Computed values

NiCuTe [F-43m], -1% biaxial strain in the (001) plane; r²SCAN; mass density: 8.437 g/cc; mean NN distance: 2.519 Å; shortest Ni–neighbor distance in the first coordination shell: 2.519 Å; distance from Ni to its farthest first-shell neighbor: 2.519 Å; strain component in the direction normal to (001): 1.514 %
La5TiIn2N2 [I4/mmm]; r²SCAN; mass density: 6.676 g/cc; mean NN distance: 2.604 Å; unit-cell parameter a: 7.272 Å; c: 9.407 Å; average distance from the Ti site to its 2 nearest neighbors: 1.994 Å
ZrPt2S5Se [P3m1]; r2SCAN+D3(BJ); mass density: 6.558 g/cc; mean NN distance: 2.461 Å; unit-cell parameter a: 3.611 Å; c: 16.16 Å; average distance from the Pt site to its 6 nearest neighbors: 2.423 Å
LiAgCdSiSe3Te [P1]; HSE06; mass density: 4.889 g/cc; mean NN distance: 2.440 Å; unit-cell parameter a: 5.900 Å; cell parameter along the b axis: 5.907 Å; c: 7.295 Å; average distance from the Cd site to its 4 nearest neighbors: 2.734 Å
B5NAs4 [No. 44]; r²SCAN; mass density: 5.088 g/cc; mean NN distance: 1.879 Å; unit-cell parameter a: 3.258 Å; cell parameter along the b axis: 16.20 Å; c: 4.547 Å; d_avg (B site to first-shell neighbours): 1.931 Å
Zn2SCl2 [P-3m1]; HSE06+D3; mass density: 4.007 g/cc; mean NN distance: 2.476 Å; unit-cell parameter a: 3.562 Å; c: 8.817 Å; average distance from the Zn site to its 6 nearest neighbors: 2.494 Å
V3MoCu4Al4 [No. 107]; r²SCAN; mass density: 6.282 g/cc; mean NN distance: 2.513 Å; unit-cell parameter a: 4.374 Å; c: 16.88 Å; mean bond length at the V site for 14-fold coordination: 2.783 Å; mean bond length at the Mo site for 14-fold coordination: 2.782 Å
CsNa2ScP2O8 [P-3m1]; HSE06; mass density: 3.555 g/cc; mean NN distance: 1.798 Å; unit-cell parameter a: 5.443 Å; c: 7.534 Å; average distance from the Na site to its 7 nearest neighbors: 2.745 Å
Co2P2SeS [No. 4]; r²SCAN; mass density: 5.812 g/cc; mean NN distance: 2.221 Å; unit-cell parameter a: 5.496 Å; cell parameter along the b axis: 5.498 Å; c: 5.500 Å; interaxial angle β in the conventional cell: 90.33 °
Ca4Ru3IrGa2Si2 [No. 42]; r²SCAN; mass density: 5.709 g/cc; mean NN distance: 2.607 Å; unit-cell parameter a: 8.609 Å; cell parameter along the b axis: 8.611 Å; c: 13.36 Å; mean bond length at the Ir site for 4-fold coordination: 2.466 Å
LiTeO3F [No. 12]; r2SCAN+D3(BJ); mass density: 3.960 g/cc; mean NN distance: 1.826 Å; unit-cell parameter a: 9.667 Å; cell parameter along the b axis: 7.822 Å; c: 4.472 Å; interaxial angle β in the conventional cell: 91.79 °
BaWS4 [No. 141]; r²SCAN; mass density: 3.840 g/cc; mean NN distance: 2.360 Å; unit-cell parameter a: 9.867 Å; c: 7.986 Å; d_avg (S site to first-shell neighbours): 2.189 Å
SnGe5N8 [F-43m], +0.8% biaxial strain in the (001) plane; r²SCAN; mass density: 6.672 g/cc; mean NN distance: 1.961 Å; shortest Sn–neighbor distance in the first coordination shell: 2.024 Å; distance from Sn to its farthest first-shell neighbor: 2.024 Å; strain component in the direction normal to (001): -0.785 %
Si3Ge5 [No. 25]; r²SCAN; mass density: 4.280 g/cc; mean NN distance: 2.395 Å; unit-cell parameter a: 3.944 Å; cell parameter along the b axis: 7.891 Å; c: 5.577 Å; average distance from the Si site to its 4 nearest neighbors: 2.395 Å
antifluorite Rb2Se [Fm-3m]; r²SCAN; mass density: 3.178 g/cc; mean NN distance: 3.487 Å; unit-cell parameter a: 8.053 Å; average distance from the Se site to its 8 nearest neighbors: 3.487 Å; vs experimental value: density 3.22 g/cm³ (cubic, 298 K), a = 8.01 Å (quoted from the D'Ans-Lax handbook)
NaK2Rb2F5 [No. 12]; r²SCAN; mass density: 3.243 g/cc; mean NN distance: 2.552 Å; unit-cell parameter a: 12.39 Å; cell parameter along the b axis: 3.763 Å; c: 9.306 Å; interaxial angle β in the conventional cell: 119.9 °
SrCaI4 [No. 65]; r²SCAN; mass density: 3.827 g/cc; mean NN distance: 3.171 Å; unit-cell parameter a: 10.72 Å; cell parameter along the b axis: 10.73 Å; c: 4.791 Å; average distance from the I site to its 3 nearest neighbors: 3.216 Å
RbCoF6 [No. 166]; r²SCAN; mass density: 3.562 g/cc; mean NN distance: 1.896 Å; unit-cell parameter a: 7.530 Å; c: 7.358 Å; average distance from the Co site to its 6 nearest neighbors: 1.748 Å
Sr2Pt2Al [Immm]; r²SCAN; mass density: 8.232 g/cc; mean NN distance: 2.803 Å; unit-cell parameter a: 4.212 Å; cell parameter along the b axis: 5.857 Å; c: 9.688 Å; average distance from the Al site to its 4 nearest neighbors: 2.545 Å
AlGa2P3Ge3S3 [P31m]; r2SCAN+D3(BJ); mass density: 3.627 g/cc; mean NN distance: 2.318 Å; unit-cell parameter a: 6.254 Å; c: 7.752 Å; mean bond length at the Al site for 4-fold coordination: 2.330 Å; mean bond length at the Ga site for 4-fold coordination: 2.361 Å
CdGaPSe [No. 160]; r²SCAN; mass density: 5.051 g/cc; mean NN distance: 2.450 Å; unit-cell parameter a: 4.012 Å; c: 20.66 Å; average distance from the Ga site to its 4 nearest neighbors: 2.424 Å
LaFeGe [No. 109]; r²SCAN (remark: not the ground state); mass density: 6.500 g/cc; mean NN distance: 2.710 Å; unit-cell parameter a: 4.299 Å; c: 14.78 Å; average distance from the Fe site to its 3 nearest neighbors: 2.473 Å
NbRu7 [No. 35]; r²SCAN; mass density: 11.87 g/cc; mean NN distance: 2.648 Å; unit-cell parameter a: 5.483 Å; cell parameter along the b axis: 8.657 Å; c: 4.716 Å; average distance from the Nb site to its 12 nearest neighbors: 2.714 Å
Al5Y [No. 123]; r²SCAN; mass density: 3.280 g/cc; mean NN distance: 2.784 Å; unit-cell parameter a: 3.498 Å; c: 9.262 Å; d_avg (Al site to first-shell neighbours): 2.963 Å